Calculated properties

With PET-OMAD-S (machine-learned potential), we obtain for CoNiSi$_{2}$ (P2$_{1}$) (-2.4% uniaxial deformation along [100]) a volume of 10.7 Å³ per atom. With GFN1-xTB (tight binding), we obtain for TiSi$_{6}$C$_{7}$ (R3m) (+0.75% uniaxial deformation along [0001]) a volume of 11.3 Å³ per atom. With LDA, we obtain for NbW$_{2}$MoS$_{8}$ (Pmm2) a theoretical band gap of 0.00 eV. With LDA, we obtain for Pt$_{2}$AuAg (P2/m) (under +5.4% shear between [010] and [001]) a theoretical band gap of 0.00 eV. With BLYP, we obtain for a sheet of MoS2 a mean electron effective mass of 0.46 electron masses. With PBE, we obtain for Ca$_{5}$Fe$_{2}$As$_{6}$ (Pbam) a lattice constant a of 11.44 Å, a lattice constant b of 13.19 Å and a lattice constant c of 4.085 Å. Calculations on GeSi$_{2}$N$_{4}$ (P2$_{1}$/m) with mBJ yield a theoretical band gap of 5.24 eV. With GW (G₀W₀@PBE), we obtain for InAlN$_{2}$ (I$\bar{4}$2d) a theoretical band gap of 2.39 eV. Experimentally, Al0.5In0.5N (alloy, wurtzite, P63mc) has an optical gap of 2.56 eV (film, sputtered on sapphire, degenerate n-type 10^20-10^21 cm-3, Burstein-Moss shifted). Calculations on MgRuO$_{3}$ (R$\bar{3}$) with SevenNet-l3i5 (machine-learned potential) yield a volume of 10.8 Å³ per atom. With PBEsol, we obtain for ZrTaTi$_{2}$Si$_{4}$ (Cmmm) (ε$_{biax}$ = -2.25% in the (001) plane) a longest distance from Ta to its first shell of neighbours of 2.844 Å and a strain normal to the (001) plane of 2.579 %. With PBEsol, we obtain for TiMnGa$_{2}$ (Cmmm) a lattice constant a of 5.359 Å, a lattice constant b of 10.82 Å, a lattice constant c of 3.876 Å, a density of 7.162 g/cm³ and a mean distance to the nearest neighbour of 2.637 Å. Calculations on VNbO$_{4}$ (P2$_{1}$) (+3% uniaxial deformation along [100]) with PBEsol yield a density of states within about 0.4 eV of the Fermi level of 0.441 states/eV per atom, a spin polarisation near the Fermi level of 72.71 %, a largest spin moment on one atom of 1.630 μB, an energy relative to the unstrained cell of 5.301 meV/atom and a uniaxial stress, positive in tension of 5.544 GPa. Calculations on CrMnO$_{4}$ (P2$_{1}$/m) (-0.8% uniaxial deformation along [001]) with PBEsol yield a lattice constant a of 4.657 Å, a lattice constant b of 2.873 Å, a lattice constant c of 9.044 Å, a density of 4.693 g/cm³, a mean distance to the nearest neighbour of 1.878 Å and a shortest distance from O to its first shell of neighbours of 1.868 Å. With PBEsol, we obtain for wurtzite MgO (P63mc) a volume of 11.8 Å³ per atom. In the lab, MgO (Fm-3m) shows a volume of 9.34 Å³/atom (296 K, diffraction). With PET-OMat-S+D3(BJ) (machine-learned potential), we obtain for TaNbP$_{2}$ (Imm2) a shear modulus (Hill average) of 119.8 GPa and a Young's modulus (Hill average) of 301.4 GPa. Calculations on SnGeO$_{4}$ (Pnc2) (ε$_{biax}$ = +3% in the (001) plane) with r2SCAN yield a mean electron effective mass of 0.18 electron masses.